PBEsol on HSE06 bands+SOC gives Mg3ZnO4 (R-3m) an isotropic average of the electron mobility at T = 300 K of 193.6 cm² V⁻¹ s⁻¹, an electron mobility (⊥ c, 300 K) of 190.0 cm² V⁻¹ s⁻¹ and a μe along c at 300 K of 200.7 cm² V⁻¹ s⁻¹.
PBEsol on HSE06 bands+SOC gives cadmium thiogallate (CdGa2S4) an isotropic average of the electron mobility at T = 300 K of 247.7 cm² V⁻¹ s⁻¹, an electron mobility (⊥ c, 300 K) of 260.4 cm² V⁻¹ s⁻¹, a μe along c at 300 K of 222.1 cm² V⁻¹ s⁻¹, a p-type carrier mobility at 300 K (orientational average) of 11.12 cm² V⁻¹ s⁻¹, a basal-plane hole mobility at 300 K of 11.08 cm² V⁻¹ s⁻¹ and a hole mobility μh along [001] at 300 K of 11.21 cm² V⁻¹ s⁻¹. Measurements on it find an electron mobility of 60 cm²/(V s) (single crystal) and an electron mobility of 60 cm²/(V s) (thiogallate, 298 K, rough value).
PBEsol on HSE06 bands+SOC gives wurtsalt ZnZrN2 ((0001) in-plane biaxial strain of +3%) an isotropic average of the electron mobility at T = 300 K of 23.89 cm² V⁻¹ s⁻¹, an electron mobility at 300 K averaged over directions in the strained plane of 30.31 cm² V⁻¹ s⁻¹, a μe at 300 K (⊥ strained plane) of 11.04 cm² V⁻¹ s⁻¹, a p-type carrier mobility at 300 K (orientational average) of 80.62 cm² V⁻¹ s⁻¹, an average μh in the strain plane at 300 K of 102.4 cm² V⁻¹ s⁻¹ and a component of the hole mobility tensor normal to the strained plane at 300 K of 37.10 cm² V⁻¹ s⁻¹.
PBEsol on HSE06 bands+SOC gives GeSiC2 (P-6m2) ([11-20] axis strained uniaxially by +1%) an isotropic average of the electron mobility at T = 300 K of 186.2 cm² V⁻¹ s⁻¹, a longitudinal electron mobility (parallel to stress, 300 K) of 244.8 cm² V⁻¹ s⁻¹, an average μe perpendicular to the stress direction at T = 300 K of 156.8 cm² V⁻¹ s⁻¹, a p-type carrier mobility at 300 K (orientational average) of 62.09 cm² V⁻¹ s⁻¹, a 300 K mobility of holes in the loading direction of 88.71 cm² V⁻¹ s⁻¹ and an average hole mobility perpendicular to the stress at 300 K of 48.78 cm² V⁻¹ s⁻¹.
PBEsol on HSE06 bands+SOC predicts that orthorhombic silicon disulfide ([010] axis strained uniaxially by -0.75%) has an isotropic average of the electron mobility at T = 300 K of 80.27 cm² V⁻¹ s⁻¹, a longitudinal electron mobility (parallel to stress, 300 K) of 80.19 cm² V⁻¹ s⁻¹, an average μe perpendicular to the stress direction at T = 300 K of 80.31 cm² V⁻¹ s⁻¹, a p-type carrier mobility at 300 K (orientational average) of 27.29 cm² V⁻¹ s⁻¹, a 300 K mobility of holes in the loading direction of 9.361 cm² V⁻¹ s⁻¹ and an average hole mobility perpendicular to the stress at 300 K of 36.26 cm² V⁻¹ s⁻¹.
PBEsol on HSE06 bands+SOC gives ScKS2 (R-3m) an isotropic average of the electron mobility at T = 300 K of 30.58 cm² V⁻¹ s⁻¹, an electron mobility (⊥ c, 300 K) of 34.91 cm² V⁻¹ s⁻¹ and a μe along c at 300 K of 21.92 cm² V⁻¹ s⁻¹.
PBEsol on HSE06 bands+SOC gives InGaN2 (P-4m2) (at 15 GPa) an isotropic average of the electron mobility at T = 300 K of 2037 cm² V⁻¹ s⁻¹, an electron mobility (⊥ c, 300 K) of 2071 cm² V⁻¹ s⁻¹, a μe along c at 300 K of 1967 cm² V⁻¹ s⁻¹, a p-type carrier mobility at 300 K (orientational average) of 128.1 cm² V⁻¹ s⁻¹, a basal-plane hole mobility at 300 K of 132.8 cm² V⁻¹ s⁻¹ and a hole mobility μh along [001] at 300 K of 118.7 cm² V⁻¹ s⁻¹.
PBEsol on HSE06 bands+SOC gives hexagonal gallium(II) sulfide ([0001] axis strained uniaxially by -2.25%) an isotropic average of the electron mobility at T = 300 K of 56.29 cm² V⁻¹ s⁻¹, a longitudinal electron mobility (parallel to stress, 300 K) of 42.34 cm² V⁻¹ s⁻¹, an average μe perpendicular to the stress direction at T = 300 K of 63.27 cm² V⁻¹ s⁻¹, a p-type carrier mobility at 300 K (orientational average) of 95.76 cm² V⁻¹ s⁻¹, a 300 K mobility of holes in the loading direction of 217.7 cm² V⁻¹ s⁻¹ and an average hole mobility perpendicular to the stress at 300 K of 34.78 cm² V⁻¹ s⁻¹. In the lab, GaS (P63/mmc) shows an electron mobility of 25 cm²/(V s) (single crystal, 298 K, Hall mobility, n-type, under illumination, photo-Hall effect). In the lab, unstrained GaS (P63/mmc) shows a hole mobility of 80 cm²/(V s).
PBEsol on HSE06 bands+SOC gives germanium(IV) sulfide (GeS2) (I-42d) ([110] axis strained uniaxially by -2.4%) an isotropic average of the electron mobility at T = 300 K of 18.42 cm² V⁻¹ s⁻¹, a longitudinal electron mobility (parallel to stress, 300 K) of 15.53 cm² V⁻¹ s⁻¹, an average μe perpendicular to the stress direction at T = 300 K of 19.86 cm² V⁻¹ s⁻¹, a p-type carrier mobility at 300 K (orientational average) of 26.34 cm² V⁻¹ s⁻¹, a 300 K mobility of holes in the loading direction of 22.72 cm² V⁻¹ s⁻¹ and an average hole mobility perpendicular to the stress at 300 K of 28.15 cm² V⁻¹ s⁻¹.
PBEsol on HSE06 bands+SOC gives chalcopyrite beryllium silicon nitride (I-42d) ((100) in-plane biaxial strain of -1.5%) (remark: doubtful) an isotropic average of the electron mobility at T = 300 K of 1478 cm² V⁻¹ s⁻¹ and an electron mobility at 300 K averaged over directions in the strained plane of 1332 cm² V⁻¹ s⁻¹.
PBEsol on HSE06 bands+SOC gives AlB2N3 (I-4m2) (at 4.5 GPa) an isotropic average of the electron mobility at T = 300 K of 570.7 cm² V⁻¹ s⁻¹, an electron mobility (⊥ c, 300 K) of 519.8 cm² V⁻¹ s⁻¹, a μe along c at 300 K of 672.5 cm² V⁻¹ s⁻¹, a p-type carrier mobility at 300 K (orientational average) of 85.68 cm² V⁻¹ s⁻¹, a basal-plane hole mobility at 300 K of 91.37 cm² V⁻¹ s⁻¹ and a hole mobility μh along [001] at 300 K of 74.31 cm² V⁻¹ s⁻¹.
PBEsol on HSE06 bands+SOC gives NaCl-type cadmium sulphide ([110] axis strained uniaxially by +1%) (remark: doubtful: the k-mesh, or the interpolation on it, may be too coarse) an isotropic average of the electron mobility at T = 300 K of 190.2 cm² V⁻¹ s⁻¹, a longitudinal electron mobility (parallel to stress, 300 K) of 203.8 cm² V⁻¹ s⁻¹ and an average μe perpendicular to the stress direction at T = 300 K of 183.4 cm² V⁻¹ s⁻¹. Experiment gives unstrained CdS (P63mc) an electron mobility of 0.035 m²/(V s), or 350 cm²/(V s).
PBEsol on HSE06 bands+SOC predicts that α-mercuric sulfide ((0001) in-plane biaxial strain of +3%) has an isotropic average of the electron mobility at T = 300 K of 40.61 cm² V⁻¹ s⁻¹, an electron mobility at 300 K averaged over directions in the strained plane of 33.08 cm² V⁻¹ s⁻¹ and a μe at 300 K (⊥ strained plane) of 55.66 cm² V⁻¹ s⁻¹. Experiment gives unstrained HgS (trigonal, P3121) an electron mobility of 45 cm²/(V s) (300 K, Hall mobility).
PBEsol on HSE06 bands+SOC gives ZrAuAl (F-43m) ((001) in-plane biaxial strain of +1%) an isotropic average of the electron mobility at T = 300 K of 435.4 cm² V⁻¹ s⁻¹, an electron mobility at 300 K averaged over directions in the strained plane of 443.5 cm² V⁻¹ s⁻¹, a μe at 300 K (⊥ strained plane) of 419.3 cm² V⁻¹ s⁻¹, a p-type carrier mobility at 300 K (orientational average) of 886.1 cm² V⁻¹ s⁻¹, an average μh in the strain plane at 300 K of 789.2 cm² V⁻¹ s⁻¹ and a component of the hole mobility tensor normal to the strained plane at 300 K of 1080 cm² V⁻¹ s⁻¹.
PBEsol on HSE06 bands+SOC predicts that GaAlNP (Pmc21) (at 9 GPa) has an isotropic average of the electron mobility at T = 300 K of 727.9 cm² V⁻¹ s⁻¹ and a p-type carrier mobility at 300 K (orientational average) of 108.9 cm² V⁻¹ s⁻¹.
PBEsol on HSE06 bands+SOC predicts that HfGeO4 (Cmmm) (+3% biaxial strain in the (001) plane) has an isotropic average of the electron mobility at T = 300 K of 190.0 cm² V⁻¹ s⁻¹, an electron mobility at 300 K averaged over directions in the strained plane of 160.8 cm² V⁻¹ s⁻¹ and a μe at 300 K (⊥ strained plane) of 248.2 cm² V⁻¹ s⁻¹.
PBEsol on HSE06 bands+SOC predicts that ZnSiN2 (I-42d) (at 2.5 GPa) has an isotropic average of the electron mobility at T = 300 K of 409.6 cm² V⁻¹ s⁻¹, an electron mobility (⊥ c, 300 K) of 459.7 cm² V⁻¹ s⁻¹, a μe along c at 300 K of 309.4 cm² V⁻¹ s⁻¹, a p-type carrier mobility at 300 K (orientational average) of 47.02 cm² V⁻¹ s⁻¹, a basal-plane hole mobility at 300 K of 48.21 cm² V⁻¹ s⁻¹ and a hole mobility μh along [001] at 300 K of 44.65 cm² V⁻¹ s⁻¹.
PBEsol on HSE06 bands+SOC gives Al2PBi (I-42d) (remark: doubtful) an isotropic average of the electron mobility at T = 300 K of 465.7 cm² V⁻¹ s⁻¹, an electron mobility (⊥ c, 300 K) of 606.1 cm² V⁻¹ s⁻¹, a μe along c at 300 K of 185.0 cm² V⁻¹ s⁻¹, a longitudinal electron mobility (parallel to stress, 300 K) of 185.0 cm² V⁻¹ s⁻¹, an average μe perpendicular to the stress direction at T = 300 K of 606.1 cm² V⁻¹ s⁻¹ and a p-type carrier mobility at 300 K (orientational average) of 297.1 cm² V⁻¹ s⁻¹.
PBEsol on HSE06 bands+SOC predicts that ScIn2GaN4 (R3m) has an isotropic average of the electron mobility at T = 300 K of 1055 cm² V⁻¹ s⁻¹, an electron mobility (⊥ c, 300 K) of 1012 cm² V⁻¹ s⁻¹, a μe along c at 300 K of 1141 cm² V⁻¹ s⁻¹, a p-type carrier mobility at 300 K (orientational average) of 42.39 cm² V⁻¹ s⁻¹, a basal-plane hole mobility at 300 K of 47.30 cm² V⁻¹ s⁻¹ and a hole mobility μh along [001] at 300 K of 32.57 cm² V⁻¹ s⁻¹.
PBEsol on HSE06 bands+SOC predicts that Al2CS (P-4m2) (at 3 GPa) has an isotropic average of the electron mobility at T = 300 K of 909.2 cm² V⁻¹ s⁻¹, an electron mobility (⊥ c, 300 K) of 901.4 cm² V⁻¹ s⁻¹, a μe along c at 300 K of 925.0 cm² V⁻¹ s⁻¹, a p-type carrier mobility at 300 K (orientational average) of 181.9 cm² V⁻¹ s⁻¹, a basal-plane hole mobility at 300 K of 123.6 cm² V⁻¹ s⁻¹ and a hole mobility μh along [001] at 300 K of 298.6 cm² V⁻¹ s⁻¹.
PBEsol on HSE06 bands+SOC predicts that GaAl3As4 (P-43m) has an isotropic average of the electron mobility at T = 300 K of 2023 cm² V⁻¹ s⁻¹ and a p-type carrier mobility at 300 K (orientational average) of 215.8 cm² V⁻¹ s⁻¹.
PBEsol on HSE06 bands+SOC predicts that GaBP2 (P-4m2) (+1.6% uniaxial strain along [100]) has an isotropic average of the electron mobility at T = 300 K of 1094 cm² V⁻¹ s⁻¹ and an average μe perpendicular to the stress direction at T = 300 K of 1231 cm² V⁻¹ s⁻¹.
PBEsol on HSE06 bands+SOC predicts that indium monosulfide (InS) (R3m) ((0001) in-plane biaxial strain of -1.2%) has an isotropic average of the electron mobility at T = 300 K of 577.5 cm² V⁻¹ s⁻¹, an electron mobility at 300 K averaged over directions in the strained plane of 516.5 cm² V⁻¹ s⁻¹, a μe at 300 K (⊥ strained plane) of 699.7 cm² V⁻¹ s⁻¹, a p-type carrier mobility at 300 K (orientational average) of 64.11 cm² V⁻¹ s⁻¹, an average μh in the strain plane at 300 K of 17.96 cm² V⁻¹ s⁻¹ and a component of the hole mobility tensor normal to the strained plane at 300 K of 156.4 cm² V⁻¹ s⁻¹. In experiments on unstrained InS (Pnnm), the electron mobility is 50 cm²/(V s) (single crystal, 295 K, Hall mobility, Hall effect).
PBEsol on HSE06 bands+SOC gives NaLi2YAs2 (P-3m1) an isotropic average of the electron mobility at T = 300 K of 60.09 cm² V⁻¹ s⁻¹, an electron mobility (⊥ c, 300 K) of 68.24 cm² V⁻¹ s⁻¹, a μe along c at 300 K of 43.77 cm² V⁻¹ s⁻¹, a p-type carrier mobility at 300 K (orientational average) of 111.3 cm² V⁻¹ s⁻¹, a basal-plane hole mobility at 300 K of 53.63 cm² V⁻¹ s⁻¹ and a hole mobility μh along [001] at 300 K of 226.6 cm² V⁻¹ s⁻¹.